formula, symmetry, system, method, average volume per atom [Å³ per atom], experimental value
orthorhombic germanium selenide, -, at 2 GPa, rev-vdW-DF2, 22.3, GeSe (Pnma) at ambient pressure: volume 22.91 Å³/atom (diffraction)
TaAlGe, I4mm, -, PET-OMat-S (machine-learned potential), 16.5, -
RbKPb2P2, P3m1, -, HSE06, 32.5, -
MgCd3Zn2Te6, P3m1, -, WC, 31.8, -
CaLaN, P4/nmm, -, SG4, 26.3, -
Ti3Nb2Ru3, Cmmm, -, PBEsol, 15.0, -
SrAg4Sn, F-43m, -, B3LYP, 23.3, -
NaTaS3, Pnma, at 3 GPa, HISS, 19.6, -
Mg2Cd5Te7, R3m, +0.75% biaxial strain in the (0001) plane, PET-MAD-S 1.6 (machine-learned potential), 35.0, -
beta-PbO2, P42/mnm, -, MS1, 14.5, volume 13.88 Å³/atom (diffraction)
WCo, Pmma, -, PET-OMat-S (machine-learned potential), 13.2, -
Bi2RuTiO6, C2/m, at 8 GPa, PBEsol, 11.7, -
MnAu5, C2/m, -, PBEsol, 16.6, -
full-Heusler MnCo2Sn, -, +1.5% biaxial strain in the (111) plane, MACE-MPA-0 (machine-learned potential), 13.7, unstrained MnCo2Sn (Fm-3m): volume 13.57 Å³/atom (diffraction)
Al8Ge, I4/mmm, -, PET-MAD-S 1.6 (machine-learned potential), 16.2, -
discandium carbide, P-3m1, at 8 GPa, r2SCAN, 16.6, -